Computed values

Q: What does B3LYP give for trigonal ZrPt2O6 (space group #162)?
A: The calculated Eg^dir is 3.515 eV.

Q: What does GGA-PBEsol give for orthorhombic ZrGeO4 (zirconium orthogermanate) (space group #65) (+3% (001) biaxial strain, out-of-plane dimension fixed) (remark: doubtful)?
A: The total (electronic + ionic) dielectric constant is 33.

Task: estimate the r²SCAN+D3(BJ) result for rhombohedral tungsten(IV) sulfide (under biaxial strain of +1.2% in the (0001) plane).
Answer: mean atomic volume 18 A^3/atom
In the lab, unstrained WS2 (R3m) shows a volume of 17.74 Å³/atom (diffraction).

Task: estimate the RPA@r²SCAN result for orthorhombic Li2ZrGeN2O2 (space group #25).
Answer: formation energy from the elements -1.6 eV per atom